[rVV10] AlB3N4 [P-6m2]: volume = 10.7 Å³ per atom
[PBE+D3(BJ)] Bi4SSe5 [C2/m]: volume = 27.7 Å³ per atom
[SevenNet-0 (machine-learned potential)] Ga1 O3 Ti1 [R3c]: volume = 10.6 Å³ per atom
[r2SCAN] ordered Sn0.125Si0.375Ge0.5 [I-42m]: volume = 22.9 Å³ per atom
[Tersoff (force field)] Ga1 N1: volume = 11.4 Å³ per atom [experimental value: volume 11.52 Å³/atom (diffraction)]
[PBE] Ge1 N1 Na1 [P63mc]: volume = 14.6 Å³ per atom
[PET-MAD-S 1.6 (machine-learned potential)] Ge1 Pd1 Pt7 Si7 [P1]: volume = 15.3 Å³ per atom
[PBEsol] Ca1 Mg1 Se2 [P4/mmm]: volume = 23.0 Å³ per atom